Simulation summary

Within MACE-MPA-0 (machine-learned potential), an As_Si center in SmMn2Si2 in I4/mmm (1 in every 10 substituted) is found to have a substitution energy E_sub of -0.14 eV.
A two-dimensional (2D) nanosheet of BiIn2SbTe6 in Cm (1L) was studied in PBE+D3(BJ), where its cleavage energy E_cl equals 0.44 J m-2.
A neutral P vacancy in Ga3PAs2 in P3m1 (24-atom cell) was studied in WC (remark: doubtful), where its net μ_spin per cell equals 0.186 Bohr magnetons and its largest local magnetic moment (spin contribution) equals 0.011 Bohr magnetons.
Within DFT (PBEsol), the GeSi2N4(010) surface in P21/m (film thickness 5.9 Å) is found to have a surface energy per unit area of 2.52 J m-2.
AlIn2GaO6 in R3 was studied in DFT (PBEsol), where its theoretical band-gap energy equals 1.88 eV.
Pt2Al3 in P-3m1 (-0.8% biaxial strain in the (0001) plane) was studied in DFT (PBEsol), where its density of states within about 0.4 eV of the Fermi energy equals 0.186 states/eV per atom.
Within DFT (PBEsol), calcite-type ZnCO3 is found to have a density ρ of 4.454 g/cm³, a ⟨d_NN⟩ of 1.456 Å, an a-axis length of 4.665 Å, a c lattice constant of 14.88 Å and an average distance from Zn to its 6 nearest neighbors of 2.105 Å. Experimentally, it has a density of 4.4 g/cm³ (298 K) and a = 4.653, c = 15.026 Å (smithsonite).
the Ge3C(11-20) surface in P3m1 (film thickness 7.1 Å) was studied in DFT (r2SCAN), where its electron affinity equals 4.38 eV.
alpha-CsHF2 was studied in PBEsol+D3, where its theoretical largest eigenvalue gap in the neighborhood of the Fermi level equals 6.761 eV and its theoretical energy separation between the highest filled and lowest empty states equals 6.761 eV.
Within DFT (r2SCAN), the V2MnFe(110) surface in P4/mmm (film thickness 4.0 Å) (remark: doubtful) is found to have a density of states within about 0.2 eV of the Fermi energy of 0.906 states/eV per atom.
In2SeS in R3m was studied in rev-vdW-DF2, where its directional harmonic mean hole mass ⟨1/m_h*⟩⁻¹ equals 0.174 m0.
Within r2SCAN+D3(BJ), a V_S^{0} center in ordered WS0.5Se1.5 in P-1 (24-atom supercell) is found to have an average outward displacement of the defect's nearest neighbors of -0.056 Å and a largest displacement magnitude among host-lattice atoms of 0.105 Å.
A two-dimensional (2D) nanosheet of α-GeS (1L) was studied in rev-vdW-DF2, where its theoretical band-gap energy equals 1.62 eV. When GeS (Pnma) is measured, the band gap is 1.6 eV (nanostructure, 60 layers, absorption edge).
Within DFT (PBEsol), a Br_S center in a sheet of WSSe (1 in every 12 substituted) (remark: doubtful) is found to have a substitution energy E_sub of 1.85 eV.
A Ge_Al center in Nb2AlC MAX phase in P63/mmc (1 in every 8 substituted) was studied in DFT (PBE), where its density of states within about 0.4 eV of the Fermi energy equals 0.378 states/eV per atom.
the CaAl2Si2(11-20) surface in P-3m1 (film thickness 4.2 Å) was studied in PBEsol+D3, where its ionisation energy equals 4.39 eV.
SiO2 in P21 was studied in DFT (PBE), where its a-axis length equals 5.033 Å, its unit-cell edge length b equals 8.415 Å, its c lattice constant equals 5.112 Å, its density ρ equals 2.117 g/cm³, its ⟨d_NN⟩ equals 1.631 Å and its β (conventional cell) equals 119.5 °. As measured, SiO2 (hexagonal quartz-like) has a density of 2.65 g/cm³.
rhombohedral GaLaO3 was studied in DFT (PBE), where its cell volume per atom equals 12.2 Å³/atom. In experiments on it, the volume is 11.91 Å³/atom (diffraction).
Ca2Pt3O8 in R-3m was studied in WC, where its directional harmonic mean hole mass ⟨1/m_h*⟩⁻¹ equals 2.787 m0.
K6CTe in C2/m was studied in DFT (PBEsol) (remark: doubtful), where its c lattice constant equals 14.17 Å.
A S_N center in CrN in I4/mmm (1 in every 16 substituted) was studied in HSEsol, where its net μ_spin per cell equals 0.116 Bohr magnetons and its largest local magnetic moment (spin contribution) equals 2.416 Bohr magnetons.
Within DFT (PBEsol), Y3LuHf8Zr4 in P-6m2 is found to have a density of states within about 0.4 eV of the Fermi energy of 0.960 states/eV per atom and an energy relative to the composition-weighted average of LuHf2Zr and YHf2Zr in their P-6m2 forms of 1.408 meV per atom.
Within DFT (PBEsol), the Zr2Si(100) surface in I4/mcm (film thickness 9.8 Å) is found to have a ⟨d_NN⟩ of 2.710 Å, a slab thickness between the outermost nuclei of 8.328 Å and a shortest interatomic distance d_min of 2.631 Å.
Within DFT (PBEsol), GeBiTe2 in P2/m is found to have a formation energy of -0.02 eV/atom.
Within DFT (PBE), the Ag3In(11-20) surface in P-6m2 (film thickness 4.6 Å) is found to have an E_vac − E_F of 4.31 eV.
Within DFT (PBE), a V_S^{0} center (next to 4 Bi and 2 Sb) in a sheet of Bi3SbS3Te3 (20-atom supercell) (remark: doubtful) is found to have an electron affinity of 4.41 eV.
A two-dimensional (2D) nanosheet of Pd3P2S8 in P-3m1 (1L) was studied in DFT (r2SCAN), where its electron affinity equals 4.64 eV.
Within DFT (PBE), the EuTe(001) surface in Fm-3m (film thickness 15.9 Å) is found to have a net magnetization of 3.50 μ_B/atom.
Within r2SCAN+D3(BJ), a V_C^{0} center in ZnCdC2O6 in R-3 (40-atom supercell) is found to have a net μ_spin per cell of 4 Bohr magnetons and a largest local magnetic moment (spin contribution) of 1.122 Bohr magnetons.
Within DFT (LDA), a two-dimensional (2D) nanosheet of Ge4S2SeTe in Pm (N = 2 layers) (remark: doubtful) is found to have an ionisation energy of 4.76 eV.
Within rSCAN, SnGeTeSe in P1 (remark: doubtful: it includes the strain energy of another functional's geometry) is found to have a formation energy of -0.19 eV/atom.
Within HSE03, InGaAs2 in Cm is found to have a theoretical band-gap energy of 0.33 eV. In experiments on Ga0.5In0.5As (alloy, F-43m), the band gap is 0.72 eV (polycrystal, 300 K, direct, n = 5e16 to 2.5e18 cm-3, photoconductivity).